CsRb2InBr4 (space group P2/m) by SCAN+rVV10 → ΔE_f -1.78 eV per atom
B2 RuAl (space group Pm-3m), -0.5% biaxial strain in the (110) plane by PBEsol+DMFT → calculated band gap 0.00 eV; vs measured: unstrained RuAl (Pm-3m): band gap = 0 eV (metallic, no gap)
cubic TaMo₇ (space group #229) by HSE → calculated band gap 0.00 eV
monoclinic Rb₂VBr₄I₂ (space group #12) by GGA-PBEsol → average of the 6 shortest interatomic distances from the V site 2.543 Å
tetragonal La₃O₄Br (space group #123) by SG4 → lowest zone-center optical phonon frequency (negative if imaginary) 28.63 cm-1, direction-averaged optical dielectric constant 4.511, n_∞ (orientational average) 2.124, extraordinary minus ordinary refractive index -0.167
orthorhombic Re₂CoSn₃ (space group #65) by r²SCAN → volume per atom 19.2 Å^3/atom
Lu2Zn2Al4SiGe (space group Amm2) by PBEsol+SOC → mean density of states in a window of roughly ±0.2 eV centred on E_F 0.470 states/eV per atom
Ti2Ru (space group P4/mmm) by HSE (remark: doubtful: it includes the strain energy of another functional's geometry) → ΔE_f -0.64 eV per atom
wolframite-type GaTaO₄ (space group #13), biaxial ε_∥ = -1.2%, (001) plane by LDA → calculated minimum direct band gap 3.589 eV
rhombohedral Mg₃ZnSe₄ (space group #166) by GGA-PBEsol → electron band mass 0.26 mₑ
hexagonal Ca₃BBiO₃ (space group #194) by GGA-PBEsol → reciprocal of the direction-averaged inverse hole effective mass 0.464 mₑ, G_H 41.57 GPa, Hill Young's modulus E_H 102.1 GPa, elastic stiffness constant C11 140.2 GPa, elastic stiffness constant C12 43.24 GPa
rhombohedral Ga₄Al₄NAs₇ (space group #160), at the lattice parameters of In₄Al₄NAs₇ by HSE → calculated band gap 0.00 eV
monoclinic PbSnSSe (space group #12) by r²SCAN → lattice parameter along the a axis 14.09 Å, lattice constant b 4.240 Å, c lattice constant 7.334 Å, mass density 6.726 g/cm³, mean distance to the closest neighbouring atom 2.964 Å, angle between the a and c axes of the conventional cell 99.91 °
rhombohedral Sc₂In₂S (space group #166), under uniaxial strain of -1.5% in the [112̄0] direction, other dimensions fixed by HSE → calculated band gap 0.00 eV
rhombohedral Sc₂IrNi₃ (space group #166) by LDA → mean density of states in a window of roughly ±0.2 eV centred on E_F 0.911 states/eV per atom
rhombohedral Ag₂Pd₃Sn₂ (space group #160) by r²SCAN → phonon-limited basal-plane resistivity at 300 K 8.490 μΩ cm, ρ_ph(300 K) along c 21.49 μΩ cm, electron-phonon interaction constant lambda 0.260, electronic mean free path ℓ at 300 K 14.24 nm
VMo5 (space group Cmmm) by HSE03 → mean density of states in a window of roughly ±0.2 eV centred on E_F 0.462 states/eV per atom
monoclinic CdHgZn₄Se₂Te₄ (space group #5) by GGA-PBEsol → ΔE_f -0.40 eV per atom
trigonal Mn₂NiPt₉ (space group #164) by GGA-PBEsol → mean density of states in a window of roughly ±0.4 eV centred on E_F 1.093 states/eV per atom, spin polarization P close to the Fermi level 1.77 %, largest atomic spin magnetic moment 3.726 μ_B
cubic CuAuSn (space group #216) by revTPSS → ΔE_f 0.05 eV per atom
LaIn3 (space group I4/mmm) by r²SCAN+SOC → calculated band gap 0.00 eV; vs measured: LaIn3 (AuCu3 type, Pm-3m): band gap = 0 eV (a metal, no gap)
ScRhNiIn (space group F-43m) by GGA-PBEsol → lowest zone-center optical phonon frequency (negative if imaginary) 135.0 cm-1
monoclinic Ti₂Al₃Ag₃ (space group #6) by PET-OMat-S (machine-learned potential) → polycrystalline Poisson's ratio ν (Hill average) 0.321, aggregate compressional wave velocity V_P 5.060 km/s, polycrystalline transverse sound velocity 2.596 km/s, θ_D from the mean sound velocity 338.3 K
Cs2LiTlCl6 (space group Fm-3m), +1% biaxial strain in the (001) plane by HSE → calculated band gap 2.83 eV